When TlGaSeTe [No. 99] (8 GPa) is calculated with PET-OMAD-S (machine-learned potential), the average volume per atom is 21.6 Å^3/atom.

When AlCu [P-6m2] (+0.8% biaxial strain in the (0001) plane) is calculated with PBEsol+D3(BJ)-ATM, the average volume per atom is 12.9 Å^3/atom. In the lab, unstrained AlCu (C2/m) shows a volume of 14.03 Å³/atom (diffraction).

When Hf₃SnO₈ (hafnium tin oxide) [No. 12] is calculated with DFT-PBEsol, the average volume per atom is 12.3 Å^3/atom.

When CaScNH2 [P-6m2] is calculated with rev-vdW-DF2, the average volume per atom is 18.5 Å^3/atom.

When YAlO3 [R32] (+1.2% uniaxial strain along [1-100]) is calculated with DFT-PBEsol, the average volume per atom is 11.4 Å^3/atom. Measurements on unstrained YAlO3 (P63/mmc) find a volume of 12.34 Å³/atom (diffraction).

We ran DFT-PBEsol on PbZnSSe [No. 160] and found that its average volume per atom is 21.9 Å^3/atom.

When L12 Au₃Cu (+1% uniaxial deformation along [001]) is calculated with DFT-r2SCAN, the average volume per atom is 16.2 Å^3/atom. When unstrained Au3Cu (Pm-3m) is measured, the volume is 17.07 Å³/atom (diffraction).

We ran PET-OMAD-S (machine-learned potential) on Ti₂VC₃ (titanium vanadium carbide) [No. 71] (biaxially strained by +1% in the (100) plane) and found that its average volume per atom is 9.6 Å^3/atom.

When BaCaMg4P4 [P2/m] is calculated with DFT-r2SCAN, the average volume per atom is 23.4 Å^3/atom.

We ran DFT-PBEsol on SnSSe [No. 9] (-1.6% uniaxial deformation along [010]) and found that its average volume per atom is 28.6 Å^3/atom.

We ran DFT-r2SCAN on MgSiAs2 [P3m1] and found that its average volume per atom is 24.0 Å^3/atom.

We ran DFT-r2SCAN on Be₂ZnF₆ (beryllium zinc fluoride) [No. 21] and found that its average volume per atom is 14.9 Å^3/atom.

When SnMo₃SeTe₇ [No. 156] is calculated with DFT (LDA), the average volume per atom is 24.5 Å^3/atom.

We ran DFT (LDA) on GaAlPSb [No. 25] and found that its average volume per atom is 24.0 Å^3/atom.

When monoclinic WO₃ [No. 14] (biaxially strained by +1.6% in the (001) plane) is calculated with PET-OMat-S (machine-learned potential) (remark: doubtful), the average volume per atom is 14.7 Å^3/atom. When unstrained WO3 (P21/c) is measured, the volume is 13.24 Å³/atom (diffraction).

When YbSnWO₆ (ytterbium tin tungsten oxide) [No. 99] is calculated with DFT-r2SCAN, the average volume per atom is 13.4 Å^3/atom.

We ran r2SCAN+D3(BJ) on δ-GaSe [No. 186] (+1% uniaxial deformation along [112̄0]) and found that its average volume per atom is 24.6 Å^3/atom. In the lab, unstrained GaSe (P63mc) shows a volume of 24.41 Å³/atom (diffraction).

We ran Stillinger-Weber (force field) on zinc blende CdS (biaxially strained by +2% in the (001) plane) and found that its average volume per atom is 25.5 Å^3/atom. As measured, unstrained CdS (F-43m) has a volume of 24.81 Å³/atom (diffraction).

We ran PET-OMAD-S+D3(BJ) (machine-learned potential) on CuTe2Br [P21/c] (remark: doubtful: it relaxed to a cell whose proportions differ from the given one's by over 8%) and found that its average volume per atom is 24.6 Å^3/atom. In experiments on it, the volume is 28.44 Å³/atom (diffraction).

When Cu2Al3 [P-3m1] (+0.8% biaxial strain in the (0001) plane) is calculated with DFT-PBE, the average volume per atom is 15.2 Å^3/atom.

When Y₂O₃ (yttrium oxide) [No. 160] is calculated with DFT-r2SCAN, the average volume per atom is 15.2 Å^3/atom. Experimentally, Y2O3 (Ia-3) has a volume of 14.87 Å³/atom (diffraction).

We ran BLYP on cubic ScF₃ and found that its average volume per atom is 17.0 Å^3/atom. As measured, ScF3 (Pm-3m) has a volume of 16.15 Å³/atom (300 K, diffraction).

When GaLu3O6 [R3] is calculated with SevenNet-l3i5 (machine-learned potential), the average volume per atom is 12.7 Å^3/atom.

We ran DFT-r2SCAN on Zn₂Pb₂As₃P [No. 160] and found that its average volume per atom is 25.9 Å^3/atom.

When KCu₄In₆ intermetallic [No. 187] is calculated with PET-OMAD-S (machine-learned potential), the average volume per atom is 20.2 Å^3/atom.

When CdZn₃S₂Se₂ [No. 156] (2 GPa) is calculated with PET-OMAD-S (machine-learned potential), the average volume per atom is 21.4 Å^3/atom.

When CdSc₂O₄ (cadmium scandium oxide) [No. 227] is calculated with PW91, the average volume per atom is 13.2 Å^3/atom.

When CdZnO2 [P3m1] is calculated with DFT-PBEsol, the average volume per atom is 13.9 Å^3/atom.

When Hf₂ZrTaO₈ (hafnium zirconium tantalum oxide) [No. 38] (-3% uniaxial deformation along [010]) is calculated with DFT-PBEsol, the average volume per atom is 10.7 Å^3/atom.

We ran PET-MAD-S 1.6 (machine-learned potential) on YScN₂ (yttrium scandium nitride) [No. 156] (biaxially strained by -1% in the (0001) plane) and found that its average volume per atom is 12.8 Å^3/atom.

We ran MACE-MPA-0 (machine-learned potential) on VPt₂Si₃ (vanadium platinum silicide) [No. 26] (biaxially strained by +2% in the (001) plane) and found that its average volume per atom is 14.8 Å^3/atom.

We ran DFT-PBEsol on NbW6 [Fmmm] (-3% uniaxial strain along [100]) and found that its average volume per atom is 15.7 Å^3/atom.